DFT results

AuHgH3 in Pm-3m | r2SCAN meta-GGA | N(E) within ~0.2 eV of E_F: 0.381 states/eV per atom
Ti3Fe5 in Im-3m, -1% biaxial strain in the (001) plane | DFT (PBEsol) | N(E) within ~0.2 eV of E_F: 0.659 states/eV per atom | spin polarization near E_F: 41.29 % | largest local spin magnetic moment μ_spin: 2.370 μB | average in-plane stress (tensile positive): -3.922 GPa
gold indium telluride (AuInTe2) in P3m1 | DFT (PBEsol) | N(E) within ~0.2 eV of E_F: 0.242 states/eV per atom
C2 Mo1 Si1 in P-4m2, +2% (001) biaxial strain | WC | N(E) within ~0.2 eV of E_F: 0.659 states/eV per atom | average electron speed at the Fermi level: 3.975 10⁵ m/s
GeSb2Te4 in R-3m | TPSS | N(E) within ~0.2 eV of E_F: 0.337 states/eV per atom
hcp Fe in P63/mmc, -1.5% uniaxial strain along [11-20] | AM05 (remark: doubtful) | N(E) within ~0.2 eV of E_F: 1.241 states/eV per atom | average electron speed at the Fermi level: 3.657 10⁵ m/s
Ni2AgCuAl2 intermetallic in Amm2, +3.6% biaxial strain parallel to (001), zero out-of-plane strain | DFT (PBEsol) | N(E) within ~0.2 eV of E_F: 0.411 states/eV per atom | strain energy: 34.20 meV per atom | average in-plane stress (tensile positive): 9.360 GPa
HfCu5 in F-43m, at 10 GPa | DFT (PBEsol) | N(E) within ~0.2 eV of E_F: 0.543 states/eV per atom
rock-salt ZrN in Fm-3m | DFT (PBE) | N(E) within ~0.2 eV of E_F: 0.336 states/eV per atom | average electron speed at the Fermi level: 10.11 10⁵ m/s | Voigt–Reuss–Hill shear modulus: 155.0 GPa | Hill-averaged Young's modulus: 386.0 GPa | c11: 543.0 GPa | c12: 106.8 GPa; vs experimental value: shear modulus = 160 GPa, Young's modulus = 510 GPa (fcc), C11 = 471 GPa (rock salt), C12 = 88 GPa (295 K, neutron scattering)
CoNiAl2 intermetallic in P4/mmm | LDA (VWN) | N(E) within ~0.2 eV of E_F: 0.656 states/eV per atom | average electron speed at the Fermi level: 3.510 10⁵ m/s | spin polarization near E_F: 4.65 % | largest local spin magnetic moment μ_spin: 0.181 μB
ordered Sn0.375Si0.125Ge0.5 in P3m1, +1.5% biaxial strain parallel to (0001), zero out-of-plane strain | DFT (PBE) | N(E) within ~0.2 eV of E_F: 0.083 states/eV per atom | strain energy: 4.538 meV per atom | average in-plane stress (tensile positive): 1.789 GPa
SbAs in R3m | DFT (PBEsol) (remark: doubtful) | N(E) within ~0.2 eV of E_F: 0.072 states/eV per atom
MgY4ScOs2 intermetallic in R-3m | DFT (PBE) | N(E) within ~0.2 eV of E_F: 0.839 states/eV per atom
ZrTiSi2 in Cmmm | DFT (PBEsol) | N(E) within ~0.2 eV of E_F: 0.557 states/eV per atom
chromium cobalt telluride (CrCoTe2) in P-3m1 | DFT (PBEsol) | N(E) within ~0.2 eV of E_F: 0.681 states/eV per atom | average electron speed at the Fermi level: 2.891 10⁵ m/s | spin polarization near E_F: -6.40 % | largest local spin magnetic moment μ_spin: 2.982 μB
B2 TiPd in Pm-3m | r2SCAN meta-GGA | N(E) within ~0.2 eV of E_F: 1.440 states/eV per atom | average electron speed at the Fermi level: 3.748 10⁵ m/s